Calculated properties

formula & symmetry & case & theory & remark & result & measured \\
\hline
trigonal ordered Ta0.5Nb0.5N & P321 & - & DFT (r2SCAN) & - & cell parameter a 5.213 Å; cell parameter along the c axis 5.817 Å & - \\
hcp Ni & P63/mmc & Ir substituting for Ni, 4.17% Ir & DFT-PBEsol & - & cell parameter a 2.462 Å; cell parameter along the c axis 4.038 Å; mean dopant–neighbour distance over the 12 closest atoms 2.492 Å; atomic volume change ΔΩ/Ω0 1.837 % & - \\
tetragonal NbVRu2 & P4/mmm & - & DFT (r2SCAN) & - & cell parameter a 2.929 Å; cell parameter along the c axis 6.800 Å & - \\
rhombohedral Sc4PtZn2Ga & R-3m & - & DFT (r2SCAN) & - & cell parameter a 4.692 Å; cell parameter along the c axis 22.90 Å & - \\
Ca2Al2O5 & Ima2 & Ga substituting for Al (6-fold site), 1 in 8 & DFT (r2SCAN) & - & cell parameter a 14.35 Å; lattice parameter b 5.444 Å; cell parameter along the c axis 5.254 Å; mean dopant–neighbour distance over the 6 closest atoms 1.999 Å; atomic volume change ΔΩ/Ω0 1.090 % & - \\
rhombohedral SrIn2SnO6 & R3 & gallium dopant on a tin site (Ga_{Sn}), 1 in 4 & DFT (r2SCAN) & - & cell parameter a 5.593 Å; cell parameter along the c axis 14.88 Å; mean dopant–neighbour distance over the 6 closest atoms 2.035 Å; atomic volume change ΔΩ/Ω0 -1.063 % & - \\
trigonal ordered K1.5Na0.5SO4 & P-3m1 & - & DFT-PBEsol & - & cell parameter a 5.668 Å; cell parameter along the c axis 7.293 Å & a = 5.66, c = 7.3 Å (aphthitalite) \\
tetragonal MgAg2GeO4 & I-4 & - & DFT (r2SCAN) & - & cell parameter a 5.057 Å; cell parameter along the c axis 8.593 Å; theoretical density 5.693 g/cm³; average distance from each atom to its closest neighbor 1.939 Å; Ag–neighbour distance averaged over the 4 closest atoms 2.382 Å & - \\
tetragonal RaFAt & P4/nmm & oxygen dopant on a fluorine site (O_{F}), 1 in 8 & hybrid DFT (HSE06) & - & cell parameter a 4.870 Å; cell parameter along the c axis 8.422 Å; mean dopant–neighbour distance over the 4 closest atoms 2.806 Å; atomic volume change ΔΩ/Ω0 -0.203 % & - \\
PdSn6Bi2 & P31m & Cd substituting for Bi, 1 in 6 & DFT-PBEsol & - & cell parameter a 8.104 Å; cell parameter along the c axis 4.149 Å; mean dopant–neighbour distance over the 9 closest atoms 3.195 Å; atomic volume change ΔΩ/Ω0 -1.625 % & - \\
tetragonal SrAg2GaGe & I4mm & - & DFT (r2SCAN) & - & cell parameter a 4.523 Å; cell parameter along the c axis 10.55 Å & - \\
hexagonal Ti5Ge3 & P6_3/mcm & vanadium dopant on a titanium site (8-fold site), 1 in 20 & DFT (r2SCAN) & - & cell parameter a 7.532 Å; cell parameter along the c axis 5.176 Å; mean dopant–neighbour distance over the 8 closest atoms 2.616 Å; atomic volume change ΔΩ/Ω0 -0.808 % & - \\
Mg2Sc2MnS6 & - & film with its surfaces parallel to the (110) planes, about 10 Å thick (on the ordered crystal's own axes) & DFT-PBEsol & - & cell parameter a 6.326 Å; lattice parameter b 6.336 Å; average distance from each atom to its closest neighbor 2.440 Å; vertical height h between the lowest and highest atoms 9.987 Å & - \\
tetragonal HfMoSb & I4/mmm & - & DFT (r2SCAN) & - & cell parameter a 4.370 Å; cell parameter along the c axis 13.26 Å & - \\
tetragonal RhPtNiAl3 & P4mm & iron dopant on an aluminum site (Fe_{Al}) (next to 5 Al, 4 Ni and 4 Pt), 1 in 12 & DFT-PBEsol & - & cell parameter a 2.905 Å; cell parameter along the c axis 9.259 Å; mean dopant–neighbour distance over the 13 closest atoms 2.695 Å; atomic volume change ΔΩ/Ω0 -0.388 % & - \\
Sn4GeSi7 & Cm & - & DFT (r2SCAN) & - & cell parameter a 18.01 Å; lattice parameter b 4.103 Å; cell parameter along the c axis 8.270 Å & - \\
monoclinic CaH2PbO2Br2 & Cm & - & DFT (r2SCAN) & - & cell parameter a 11.49 Å; lattice parameter b 3.939 Å; cell parameter along the c axis 7.367 Å & - \\
URu2Si2 & I4/mmm & - & DFT-PBEsol & not the ground state & cell parameter a 4.100 Å; cell parameter along the c axis 9.474 Å; theoretical density 10.35 g/cm³; average distance from each atom to its closest neighbor 2.518 Å; shortest interatomic distance 2.365 Å & a = 4.13, c = 9.6 Å (diffraction), density = 10.1 g/cm³ (body-centred tetragonal) \\
tetragonal ZrPt5As & P4/mmm & - & DFT (r2SCAN) & - & cell parameter a 4.026 Å; cell parameter along the c axis 7.188 Å & - \\
orthorhombic Ga5AlP5Sb & Pmm2 & - & DFT (r2SCAN) & - & cell parameter a 3.935 Å; lattice parameter b 3.939 Å; cell parameter along the c axis 16.72 Å & - \\
Zr4PtCu & P4/mmm & - & DFT (r2SCAN) & - & cell parameter a 3.308 Å; cell parameter along the c axis 10.83 Å & - \\
hexagonal NbCo & P6_3/mmc & - & DFT-PBEsol & - & cell parameter a 4.965 Å; cell parameter along the c axis 7.687 Å; theoretical density 9.218 g/cm³; average distance from each atom to its closest neighbor 2.493 Å; shortest interatomic distance 2.321 Å & - \\
hexagonal Zn2In3 & P6_3/mmc & - & DFT (r2SCAN) & - & cell parameter a 4.498 Å; cell parameter along the c axis 12.84 Å & - \\
monoclinic ScSbSe3 & P2_1/m & - & HSE06+D3 & - & cell parameter a 6.989 Å; lattice parameter b 3.880 Å; cell parameter along the c axis 9.802 Å; theoretical density 5.043 g/cm³; average distance from each atom to its closest neighbor 2.669 Å; β angle of the conventional unit cell 89.81 deg & - \\
RbKSr2I6 & R3 & Te substituting for I (site 1 of 2), 1 in 18 & hybrid DFT (HSE06) & - & cell parameter a 8.764 Å; cell parameter along the c axis 22.55 Å; mean dopant–neighbour distance over the 4 closest atoms 3.549 Å; atomic volume change ΔΩ/Ω0 0.338 % & - \\
W2NCl8 & P-1 & S substituting for Cl (site 4 of 4), 1 in 24 & r2SCAN+rVV10 & - & cell parameter a 6.239 Å; lattice parameter b 6.288 Å; cell parameter along the c axis 6.943 Å; mean distance between the dopant and the closest atom 2.136 Å; atomic volume change ΔΩ/Ω0 0.112 % & - \\
orthorhombic TiTe5 & Cmcm & - & r2SCAN+D3(BJ) & - & cell parameter a 3.886 Å; lattice parameter b 14.38 Å; cell parameter along the c axis 13.65 Å; theoretical density 5.970 g/cm³; average distance from each atom to its closest neighbor 2.825 Å; mean layer spacing 7.192 Å & - \\
orthorhombic ordered La4SbSe2.75S0.25 & Fmm2 & - & DFT (r2SCAN) & - & cell parameter a 12.45 Å; lattice parameter b 17.59 Å; cell parameter along the c axis 17.57 Å & - \\
monoclinic Ag2AsS3 & Cm & chlorine dopant on a sulfur site (Cl_{S}) (next to 2 Ag and 2 As), 1 in 15 & DFT (r2SCAN) & - & cell parameter a 7.398 Å; lattice parameter b 11.52 Å; cell parameter along the c axis 4.402 Å; mean dopant–neighbour distance over the 4 closest atoms 2.910 Å; atomic volume change ΔΩ/Ω0 3.380 % & - \\
beta-trisilicon tetranitride & - & selenium dopant on a silicon site (Se_{Si}), 1 in 12 & DFT (r2SCAN) & - & cell parameter a 7.575 Å; cell parameter along the c axis 2.951 Å; mean dopant–neighbour distance over the 4 closest atoms 1.961 Å; atomic volume change ΔΩ/Ω0 2.654 % & - \\
monoclinic VMoAs4 & Cm & - & DFT (r2SCAN) & - & cell parameter a 9.072 Å; lattice parameter b 3.325 Å; cell parameter along the c axis 7.561 Å; theoretical density 7.482 g/cm³; average distance from each atom to its closest neighbor 2.544 Å; β angle of the conventional unit cell 119.6 deg & - \\
monoclinic Nb2VSe4 & C2/m & - & DFT (r2SCAN) & not the ground state & cell parameter a 13.81 Å; lattice parameter b 3.536 Å; cell parameter along the c axis 6.342 Å; theoretical density 6.584 g/cm³; average distance from each atom to its closest neighbor 2.584 Å; β angle of the conventional unit cell 115.8 deg & - \\